DFT results

* La$_{4}$P$_{2}$S$_{3}$ [P-6m2]: MACE-MPA-0 (machine-learned potential) elastic constant C44 15.66 GPa
* HfTe2 [P-3m1], +2% biaxial strain in the (0001) plane: PBE+D3(BJ) density of states within about 0.2 eV of the Fermi level 0.261 states/eV per atom, mean Fermi velocity 4.451 10⁵ m/s, energy relative to the unstrained cell 5.952 meV/atom, mean in-plane stress, positive in tension 1.596 GPa
* Cs2BiSbO4 [P1]: PBE+D3 volume 25 Å³/atom
* moschelite (HgI) [I4/mmm], +0.75% uniaxial strain along [100]: MACE-MPA-0+D3(BJ) (machine-learned potential) volume 36 Å³/atom; vs experiment: unstrained HgI (I4/mmm): volume = 34.92 Å³/atom (150 K, diffraction)
* Mo$_{3}$SnS$_{8}$ [Imm2], +1.5% biaxial strain in the (010) plane: GFN1-xTB (tight binding) density of states within about 0.4 eV of the Fermi level 0.196 states/eV per atom
* CaF2-type nickel disilicide, -1.5% uniaxial strain along [001]: PBE (remark: without LO-TO splitting) highest zone-center phonon frequency 335 cm-1
* BiNbO4 [Pnna], +1.5% shear strain between [100] and [010]: WC hole mass (harmonic mean over directions) 2.196 m_e
* ZrSSe, 2D sheet: optB88-vdW theoretical band gap 0.6 eV
* LaYbTi$_{2}$O$_{6}$ [P4/mmm]: PBE density 7.023 g/cm³, mean distance to the nearest neighbour 2.105 Å, lattice constant a 3.905 Å, lattice constant c 7.808 Å, mean distance from the Yb site to its 12 nearest neighbours 2.767 Å
* CuCrOS [Pm]: BLYP largest spin moment on one atom 2.775 μB
* GeSi$_{5}$ [Pm], +3.6% shear strain between [010] and [001]: MACE-MPA-0 (machine-learned potential) energy relative to the unstrained cell 3.469 meV/atom, shear stress 1.482 GPa
* hafnium nitride (HfN) [P6$_{3}$/mmc], +1.2% uniaxial strain along [0001]: r²SCAN (remark: without LO-TO splitting) highest zone-center phonon frequency 630 cm-1
* BeSc$_{2}$P$_{2}$S [P-6m2]: PET-OMat-S (machine-learned potential) lowest optical phonon at the zone centre (negative if imaginary) 47.37 cm⁻¹
* HfMoN$_{2}$ [P-3m1]: PET-OMat-S (machine-learned potential) formation energy -0.9 eV/atom
* Nb$_{2}$WVO$_{8}$ [C2/m], +1.6% biaxial strain in the (100) plane, other dimensions held: PBE (remark: not the ground state) theoretical band gap 0.0 eV
* silica (SiO$_{2}$) [I4/mmm], at 6 GPa: PBE+D3 volume 17 Å³/atom; vs experiment: SiO2 (P3121) at ambient pressure: volume = 12.58 Å³/atom (diffraction)